Computed values

crystal	space group	method	shear modulus G [GPa]	Young's modulus [GPa]	experiment
SnGe	Pnnm	DFT-r2SCAN	36	88	-
Re3Tc5OsGe	Amm2	DFT-r2SCAN	125	332	-
rutile TiO₂	P4₂/mnm, #136	DFT-r2SCAN	121	309	shear modulus 113.1 GPa (rutile), Young's modulus 285.1 GPa (Hill average of measured elastic constants)
ordered Ni₃Ga₀.₅Al₀.₅	P4/mmm, #123	DFT-r2SCAN	96	249	-
Sc2V5Fe4Ni2Sb7	I-4m2	DFT-PBEsol	55	147	-
F2 Ni6 O5	R3̄m, #166	r2SCAN+U+rVV10	57	147	-
Ca1 Cr1 Na1 O4 V1	P2/m, #10	DFT-r2SCAN	93	230	-
Ca4As6O19	I23	DFT-r2SCAN	69	177	-